When Ag5Pt2Rh (No. 156) is calculated with r2SCAN, the enthalpy of formation is 0.1 eV per atom. We ran LDA on Hf2IrRhCo2Ga2 (P-4m2) (remark: doubtful: it includes the strain energy of another functional's geometry) and found that its enthalpy of formation is -0.7 eV per atom. When PtSn (Pm-3m) is calculated with RPA@r²SCAN (remark: doubtful: it includes the strain energy of another functional's geometry), the enthalpy of formation is -0.2 eV per atom. Experiment gives PtSn (P63/mmc) a formation enthalpy of -117 kJ/mol (give or take 0.022, at 298 K, by direct calorimetry). We ran HSE06 on Hf3Al (Pm-3n) and found that its enthalpy of formation is -0.1 eV per atom.